Calculated properties

tetragonal tungsten(VI) oxide (space group P4/nmm), ε_biax = -0.75% in the (001) plane by DFT-PBEsol -> volume 13.8 Å³ per atom; vs lab value: unstrained WO3 (P4/nmm): volume 13.83 Å³/atom (diffraction)
tetragonal MgNiH2 (space group P4/mmm), ε_biax = +1% in the (001) plane by PET-OMAD-S (machine-learned potential) -> volume 8.4 Å³ per atom